First-principles data

| Crystal | Space group | Method | Result | lab value |
|---|---|---|---|---|
| Ca3 Gd4 Na1 Nb1 O28 Ta4 Ti3 | P1, No. 1 | Meep, on r²SCAN with the gap of HSE06 | wire-grid extinction ratio at 193 nm 36.3 dB; wire-grid transmittance at 193 nm 24 % | - |
| O2 Ta1 | C2/m, No. 12 | r²SCAN+rVV10 | volume 13.4 Å³ per atom | O2 Ta1 (I41/a): volume 11.31 Å³/atom (diffraction) |
| Ga4 Ge3 O12 | C2/m, No. 12 | r2SCAN | bulk modulus 198 GPa | - |
| SrCaB12O8N8 | Pc | HSE06 | calculated least direct gap 5.93 eV | - |